Simulation summary

ordered Sc1.5Ga0.5N in P63/mmc was studied in PET-OMat-S (machine-learned potential) (remark: without LO-TO splitting), where its ω_max(Γ) equals 534 cm⁻¹.

Within HSE06@PBE, valentinite (Sb2O3) ([001] axis strained uniaxially by -2.25%) is found to have a calculated band gap of 2.79 eV. In the lab, Sb2O3 (Pccn) shows an optical gap of 3.32 eV (taking the transition as direct, at an unstated temperature, by diffuse reflectance, on a powder).

Mn3Cd11 in C2/m was studied in SevenNet-l3i5 (machine-learned potential), where its bulk modulus B_0 equals 70 GPa.

BiCrO3 in R3c was studied in PBEsol+SOC (remark: not the ground state), where its magnetization M equals 0.60 μ_B/atom. Measurements on BiCrO3 (C2/c) find a saturation moment per atom of 0.01 μB (in a saturating field, approximate weak net moment of antiferromagnet, below 120 K).